Computed values

DFT-r2SCAN gives antipolar orthorhombic zirconium oxide a computed bandgap energy of 4.28 eV. When ZrO2 (phase not stated) is measured, the band gap is 5.8 eV (indirect).
DFT-HSE06 predicts that fergusonite LaNbO4 in C2/c has a computed bandgap energy of 5.33 eV. Measurements on it find a band gap of 4.35 eV (monoclinic fergusonite, powder, UV-vis diffuse reflectance).
DFT-r2SCAN gives calcium fluoride in P42/mnm, no. 136 a computed bandgap energy of 7.60 eV. Measurements on CaF2 (fluorite, Fm-3m) find a band gap of 12.0 eV.
DFT-HSE06 predicts that Li14Mg4Cd2ZnSi7Te28 in I-4, no. 82 has a computed bandgap energy of 2.48 eV.